orthorhombic ZrMo$_2$O$_8$ (Pmn2$_1$), +1% [001] uniaxial strain
functional: PBEsol
V/N: 18.1 Å³/atom
measured: unstrained ZrMo2O8 (Pmn21): volume = 17.87 Å³/atom (diffraction)

OsPt5 (Cmmm)
functional: HSE06
V/N: 14.9 Å³/atom

Cu3Au-type Pt$_3$Cd, (001)-plane biaxial strain: +0.8%
functional: r2SCAN
V/N: 16.1 Å³/atom

Hf2V3Ni (R-3m)
functional: HSE06
V/N: 15.5 Å³/atom